As measured, FeLaO3 (orthorhombic perovskite, Pnma) has an ordered moment of 4.6 μB (for Fe).
Task: estimate the DFT (PBEsol) result for FeLaO3 (space group R-3c).
Answer: electronic density of states near the Fermi level (within about 0.4 eV) 0.500 states/eV per atom, spin polarization near the Fermi level -59.00 % and maximum local spin moment 2.532 Bohr magnetons

Task: estimate the PET-MAD-S 1.6 (machine-learned potential) result for a (0 1 0) slab of Mg2PdPt (space group C2/m) (6.0 Å film).
Answer: surface energy σ 1.3 J/m2

Task: estimate the PET-MAD-S 1.6 (machine-learned potential) result for BaSeS (space group Cc).
Answer: vt (polycrystal) 1.688 km s⁻¹ and θD^el 178.1 K

Task: estimate the DFT (PBE) result for a (0 0 1) slab of η-Sn4Au (space group Ccce) (9.7 Å film).
Answer: work function φ 4.4 eV

Task: estimate the DFT (PBE) result for a (100) film of HfTi2 (about 7 Å thick ({111} on the underlying cubic axes)).
Answer: work function φ 4.5 eV

Q: What does DFT (PBE) give for a (1 0 0) slab of ordered Ta0.5Nb0.5C (space group C2/m) (11.1 Å film)?
A: The electronic density of states near the Fermi level (within about 0.2 eV) is 0.362 states/eV per atom.

Task: estimate the DFT (PBEsol) result for a (1 1 0) slab of SnCoRu2 (space group Fm-3m) (6.5 Å film).
Answer: mean NN distance 2.557 angstrom, film thickness (nucleus to nucleus) 5.005 angstrom and shortest nearest-neighbor distance 2.518 angstrom

Q: What does MACE-MPA-0 (machine-learned potential) give for GaB5Sb2As4 (space group Cm)?
A: The cell volume per atom is 17 Å^3/atom.

Q: What does DFT (LDA) give for Sn2GaAg9 (space group P-3m1) (remark: doubtful: it includes the strain energy of another functional's geometry)?
A: The ΔH_mix relative to Ag3Ga (Pm-3m) and Ag3Sn (Pm-3m) is 10.89 meV/atom.

Q: What does DFT (r2SCAN) give for a Ga-on-Si substitution (Ga_Si) in WSiC2 (space group R3m) (25% Ga)?
A: The electronic density of states near the Fermi level (within about 0.4 eV) is 0.297 states/eV per atom.

Q: What does HSE06@PBE give for the (010) surface of GeSi2N4 (space group P21/m) (4.5 Å film)?
A: The E_vac − E_CBM is 5.0 eV.

Q: What does DFT (r2SCAN) give for neutral C at an interstitial site (C_i) in C15 Laves phase Rh2Ba (24-atom cell)?
A: The electronic density of states near the Fermi level (within about 0.4 eV) is 1.004 states/eV per atom.

Q: What does DFT (PBEsol) give for a (0 1 0) slab of NiPtSi2 (space group Pmc2_1) (17.6 Å film)?
A: The work function φ is 4.7 eV.

When Si3N4 (amorphous) is measured, the electron affinity is 2 eV.
Task: estimate the DFT (PBE) result for a (0001) slab of β-Si3N4 (space group P6_3/m) (4.4 Å film).
Answer: E_vac − E_CBM 4.6 eV

When Te (P3121) is measured, the work function is 4.8 eV (approximate value).
Q: What does DFT (PBEsol) give for a (10-11) slab of trigonal Te (space group P3_121) (19.2 Å film)?
A: The work function φ is 4.7 eV.

Task: estimate the PBE+D3(BJ) result for F substituting for O in HfO2 (space group P-3m1) (1 in 18) (remark: doubtful: the moment doesn't fit the electron count, so bands are partly filled on this k-mesh).
Answer: M_tot per cell 0.861 Bohr magnetons and maximum local spin moment 0.082 Bohr magnetons